Calculated properties

Task: estimate the PET-OMat-S (machine-learned potential) result for Ti3NbNi2 (P4/mmm) (remark: without LO-TO splitting).
Answer: highest Γ-point phonon frequency 291 1/cm

Task: estimate the PBEsol result for A-type La2O3 (under +1.8% shear between [1-100] and [0001]) (remark: without LO-TO splitting).
Answer: highest Γ-point phonon frequency 439 1/cm
When unstrained La2O3 (P-3m1) is measured, the highest zone-centre phonon is 408 cm⁻¹ (single crystal, Raman spectroscopy).

Q: What does rVV10 give for AuAs (P4/nmm) (remark: without LO-TO splitting)?
A: The highest Γ-point phonon frequency is 151 1/cm.

Q: What does PET-MAD-S 1.6 (machine-learned potential) give for Mo2O3 (R-3c) (+1.5% [11-20] uniaxial strain, lateral dimensions fixed) (remark: without LO-TO splitting)?
A: The highest Γ-point phonon frequency is 640 1/cm.

Task: estimate the r²SCAN result for delafossite ScCuO2 (R-3m) (+1.5% biaxial strain in the (11-20) plane, other dimensions held) (remark: without LO-TO splitting).
Answer: highest Γ-point phonon frequency 666 1/cm

Q: What does GAM give for BaTa2O6 (P4/mmm) (remark: without LO-TO splitting)?
A: The highest Γ-point phonon frequency is 836 1/cm.

Task: estimate the HSE06 result for MgCdSTe (P3m1) (remark: without LO-TO splitting).
Answer: highest Γ-point phonon frequency 344 1/cm

Q: What does PBE0-1/3+SOC give for KBrF2 (P6_3/mmc) (with the lattice vectors of RbBrF2) (remark: without LO-TO splitting)?
A: The highest Γ-point phonon frequency is 508 1/cm.

Task: estimate the PET-OMat-S (machine-learned potential) result for VCo3S4 (P-43m) (with the lattice vectors of VCo3Se4) (remark: without LO-TO splitting).
Answer: highest Γ-point phonon frequency 441 1/cm

Task: estimate the r²SCAN result for Ta3Ru (Fm-3m) (remark: without LO-TO splitting).
Answer: highest Γ-point phonon frequency 189 1/cm

Task: estimate the HSE06 result for Hf2Mn (I4/mmm) (remark: without LO-TO splitting).
Answer: highest Γ-point phonon frequency 225 1/cm

Task: estimate the HISS result for Ca2SnO4 (Pbam) (+1.5% equibiaxial strain in (001)) (remark: without LO-TO splitting).
Answer: highest Γ-point phonon frequency 651 1/cm

Q: What does r²SCAN give for fluorite CdF2 (Fm-3m) (under uniaxial strain of -1.5% in the [111] direction) (remark: without LO-TO splitting)?
A: The highest Γ-point phonon frequency is 317 1/cm.
Measurements on unstrained CdF2 (Fm-3m) find a highest zone-centre phonon of 315 cm⁻¹ (300 K, Raman scattering).

Task: estimate the SevenNet-l3i5 (machine-learned potential) result for Ga4BP4Sb (R3m) (under an applied pressure of 3 GPa) (remark: without LO-TO splitting).
Answer: highest Γ-point phonon frequency 513 1/cm

Task: estimate the HSE06 result for cubic Pt3Al (-2.4% equibiaxial strain in (001)) (remark: without LO-TO splitting).
Answer: highest Γ-point phonon frequency 238 1/cm

Task: estimate the vdW-DF3-opt1 result for Hf2Pt2Se7Te (P3m1) (remark: without LO-TO splitting).
Answer: highest Γ-point phonon frequency 222 1/cm

Task: estimate the r²SCAN result for LaMg6In2 (P4/mmm) (remark: without LO-TO splitting).
Answer: highest Γ-point phonon frequency 262 1/cm

Q: What does PBEsol give for Mg3Zn2S3Se2 (R3m) (on the lattice of Cd3Zn2S3Se2) (remark: without LO-TO splitting)?
A: The highest Γ-point phonon frequency is 360 1/cm.

Q: What does HSE06 give for A15 Ta3Au (remark: without LO-TO splitting)?
A: The highest Γ-point phonon frequency is 253 1/cm.

Q: What does HSE12s give for Y3Ag2Ga (P4/mmm) (remark: without LO-TO splitting)?
A: The highest Γ-point phonon frequency is 157 1/cm.

Task: estimate the SevenNet-0 (machine-learned potential) result for LuNbO4 (Cmcm) (remark: without LO-TO splitting).
Answer: highest Γ-point phonon frequency 871 1/cm

Q: What does HSE06 give for Zn2Ga2O5 (R3m) (-3% equibiaxial strain in (10-10)) (remark: without LO-TO splitting)?
A: The highest Γ-point phonon frequency is 693 1/cm.

Task: estimate the LDA result for TlTeH (P-1) (remark: without LO-TO splitting).
Answer: highest Γ-point phonon frequency 4170 1/cm

Task: estimate the PBEsol result for CsGaPH (P3m1) (remark: without LO-TO splitting).
Answer: highest Γ-point phonon frequency 1634 1/cm